Simulation summary

crystal, symmetry, case, theory, remark, result, experiment
intermetallic Al2Ti, #225, -, PET-OMat-S (machine-learned potential), -, compression modulus 75 GPa, -
anatase TiO2, -, -, PBEsol+D3(BJ), -, ε(0) 47.3, "static permittivity = 31 (anatase, average over directions)"
intermetallic AlCu, #123, uniaxial strain ε = -2.25% along [110], DFT (PBEsol), -, cell parameter a 2.749 Å; cell parameter along the c axis 3.439 Å; density 5.786 g/cm³; average nearest-neighbor distance ⟨dNN⟩ 2.585 Å; d_min(Al–first shell) 2.585 Å; maximum distance from Al to its first-shell neighbors 2.749 Å, unstrained AlCu (body-centered orthorhombic): density = 5.13 g/cm³
TaNbRu6, P4/mmm, -1.6% biaxial strain in the (001) plane, LAK, -, DOS within ~0.2 eV of EF 1.001 states/eV per atom, -
Sc2InN3, Immm, -, DFT (PBE), -, compression modulus 179 GPa, -
Nb2O5 (niobium oxide), #59, +2.25% (010) biaxial strain, DFT (PBE), -, electron band mass 0.80 m₀, unstrained Nb2O5 (phase not stated): electron mass = 3 m_e (density-of-states)
intermetallic NiAl7, #139, -, PET-OMAD-S (machine-learned potential), -, min. optical phonon freq. at Γ (imag. as negative) 75.65 cm^-1, -
intermetallic NiAgAl2, #160, +1.5% (0001) biaxial strain, DFT (PBEsol), -, average volume per atom 14.8 Å3/atom, -
MgV2O6 (magnesium vanadium oxide), #12, 4 GPa, DFT (PBEsol), without LO-TO splitting, highest Γ-point phonon frequency 928 cm^-1, "MgV2O6 (C2/m) at ambient pressure: highest zone-centre phonon = 925 cm⁻¹ (powder, Raman)"
NaMoC3, Pm-3m, on the lattice of NaMoO3, DFT (LDA), -, "average nearest-neighbor distance ⟨dNN⟩ 2.077 Å; ⟨dNN⟩ (C site, 2-fold coordination) 1.918 Å", -
Bi2SeTe2, -, sheet, HSE06@PBE, -, calculated direct band gap 1.786 eV, -
Ge4SSe3, Pm, +2.4% uniaxial strain along [100], DFT (LDA), -, energy relative to the unstrained structure 0.902 meV atom⁻¹; uniaxial normal stress (compression negative) 0.668 GPa, -
In3Al3NSb5, #156, -, HSE03, -, calculated VBM–CBM gap 0.00 eV, -
Hf6NiSb2 (hafnium nickel antimonide), #189, -1% (0001) biaxial strain, DFT (PBE), -, DOS within ~0.2 eV of EF 0.610 states/eV per atom, -
PbZnTe2, P-4m2, -, DFT (PBEsol), doubtful: the cell is unstable against strain in DFT, elastic tensor component C11 46.68 GPa; elastic tensor component C12 21.24 GPa; elastic tensor component C13 34.10 GPa; elastic tensor component C33 61.34 GPa; elastic tensor component C44 -17.28 GPa, -
AgBiCl4 (silver bismuth chloride), -, "nanosheet, uniaxially strained by +1% along a shortest lattice vector", DFT (PBEsol), -, cell parameter a 4.010 Å; unit-cell parameter b 7.004 Å; average nearest-neighbor distance ⟨dNN⟩ 2.695 Å; separation of the outermost nuclei along the surface normal 3.190 Å; d_min(Bi–first shell) 2.682 Å; maximum distance from Bi to its first-shell neighbors 2.747 Å, -
In5AlSb2As4, Pmm2, -, WC, -, calculated VBM–CBM gap 0.00 eV, -
ordered Sn0.5Ge0.5, #51, 6 GPa, DFT (PBEsol), -, average volume per atom 26.0 Å3/atom, -
Pd4GeTi, #187, 9 GPa, DFT (PBEsol), -, DOS within ~0.2 eV of EF 0.699 states/eV per atom, -
TiAl, P4/nmm, +3% uniaxial strain along [110], DFT (PBEsol), doubtful, energy relative to the unstrained structure 3.596 meV atom⁻¹, -
InN (indium nitride), #216, uniaxial strain ε = +2% along [111], PET-OMat-S (machine-learned potential), without LO-TO splitting, highest Γ-point phonon frequency 429 cm^-1, "InN (F-43m): highest zone-centre phonon = 457 cm⁻¹ (film, Raman scattering)"
Sc6SnB2Sb, P4/mmm, -, PET-OMAD-S (machine-learned potential), -, average volume per atom 19.4 Å3/atom, -
ordered Ge0.5Sn0.5O2, #115, lattice parameters set to HfSnO4 values, DFT (PBE), doubtful: the gap is so narrow that the bands may be crossed or inverted, calculated VBM–CBM gap 0.06 eV, -
ordered Sn0.5Ge0.5C, #8, -0.5% (001) biaxial strain, DFT (r2SCAN), -, average volume per atom 13.8 Å3/atom, -